Within PBE, ordered W0.5Mo0.5Co3 (#187) (ε_[11-20] = +3%, uniaxial) is found to have an average volume per atom of 11.7 Å3/atom.

Experimentally, unstrained CoTa2O6 (P42/mnm) has a volume of 11.43 Å³/atom (diffraction). cobalt tantalate (#12) ((001) in-plane biaxial strain of -2.4%) was studied in CHGNet 0.3.0 (machine-learned potential), where its average volume per atom equals 12.3 Å3/atom.

Within PET-OMAD-S+D3(BJ) (machine-learned potential), Mg2Cd2SeTe3 (Fmm2) (+2.4% biaxial strain in the (001) plane) is found to have an average volume per atom of 31.1 Å3/atom.

Within r²SCAN, ordered Si0.5Ge0.5 (#44) ((001) in-plane biaxial strain of -1.5%) is found to have an average volume per atom of 22.2 Å3/atom.